compound & space group & system & expt. & method & remark & result \\
\hline
In8Te2Se5S & - & sheet, +3% uniaxial strain in its plane, at right angles to a shortest lattice vector, other dimensions held & - & MACE-MPA-0 (machine-learned potential) & - & E(ε) − E(0) 4.855 meV per atom; 2D uniaxial stress σ (positive in tension) 1.363 N/m \\
Lu4AsPSe3 & P-6m2 & - & - & PBEsol & - & computed electronic band gap 0.00 eV \\
trigonal ZrTiVN$_{3}$ & P3m1, #156 & - & - & PBEsol & - & lattice constant a 3.037 Å; unit-cell edge length c 7.377 Å; density ρ 6.538 g/cm3; mean nearest-neighbor separation 2.117 Å; shortest Ti nearest-neighbour distance 2.100 Å; distance from Ti to its farthest first-shell neighbor 2.129 Å \\
rhombohedral ordered Sn$_{0.25}$Ge$_{0.75}$ & R3m, #160 & -2% axial strain in the [0001] direction & - & PBE & - & density of states N(E) averaged over approximately E$_{F}$ ± 0.2 eV 0.080 states/eV per atom; E(ε) − E(0) 3.441 meV per atom; uniaxial stress (+ tensile, − compressive) -2.011 GPa \\
trigonal Pd$_{5}$CuSn$_{6}$ & P-3m1, #164 & lattice fixed to that of Au$_{5}$CuSn$_{6}$ & - & MS2 & - & density of states N(E) averaged over approximately E$_{F}$ ± 0.4 eV 0.464 states/eV per atom \\
tetragonal Pb$_{4}$SnS$_{3}$Te$_{2}$ & I4mm, #107 & - & - & r²SCAN & - & lattice constant a 4.376 Å; unit-cell edge length c 31.01 Å; density ρ 7.264 g/cm3; mean nearest-neighbor separation 2.937 Å \\
monoclinic TiPtNi$_{2}$Si$_{4}$ & Pm, #6 & +1.6% (001) biaxial strain & - & PBE & - & lattice constant a 5.514 Å; lattice constant b 3.793 Å; unit-cell edge length c 5.639 Å; density ρ 6.916 g/cm3; mean nearest-neighbor separation 2.372 Å; shortest Ni nearest-neighbour distance 2.294 Å \\
orthorhombic PbSnSTe & Pmm2, #25 & +1.5% (001) biaxial strain & - & r²SCAN & - & distance from Pb to its farthest first-shell neighbor 3.206 Å; strain perpendicular to the (001) plane -1.242 % \\
Rh2P & Fm-3m & - & a = 5.502 Å (anti-fluorite, 298 K), density 9.13 g/cm³ (cubic) & PBE & - & lattice constant a 5.543 Å; density ρ 9.235 g/cm3; mean nearest-neighbor separation 2.400 Å \\
rhombohedral ordered Hf$_{0.5}$Zr$_{0.5}$O$_{2}$ & R-3m, #166 & - & - & PBEsol & - & lattice constant a 3.566 Å; unit-cell edge length c 34.95 Å; density ρ 8.638 g/cm3; mean nearest-neighbor separation 2.175 Å \\
trigonal Cd$_{4}$Zn$_{2}$S$_{3}$Se$_{3}$ & P3m1, #156 & +1.5% (0001) biaxial strain & - & Stillinger-Weber (force field) & - & average volume per atom 25.0 Å3/atom \\
monoclinic Hf$_{2}$TiVO$_{8}$ & Cm, #8 & -2.25% axial strain in the [001] direction & - & mBJ & - & maximum atom-resolved spin moment 0.922 μB \\
zinc-blende AlP & F-43m, #216 & under biaxial strain of +1.6% in the (111) plane, other dimensions fixed & unstrained AlP (F-43m): smallest direct gap 3.6 eV (298 K) & GW (G0W0@PBE) & - & computed direct band gap 3.576 eV \\
tetragonal rutile SnO$_{2}$ & - & [001]–[100] shear strain: +2.4% & unstrained SnO2 (P42/mnm): band gap 3.6 eV (300 K, optical) & GW (G0W0@PBE) & - & computed electronic band gap 2.27 eV \\
trigonal Ti$_{4}$In$_{2}$CO & P-3m1, #164 & - & - & r²SCAN & doubtful: it includes the strain energy of another functional's geometry & formation energy from the elements -1.13 eV atom⁻¹ \\
trigonal GaNbTe$_{2}$ & P-3m1, #164 & - & - & PBE & - & density ρ 6.885 g/cm3; mean nearest-neighbor separation 2.918 Å; lattice constant a 3.716 Å; unit-cell edge length c 8.427 Å; mean distance d$_{avg}$ of the 6 nearest atoms from the Ga site 3.204 Å \\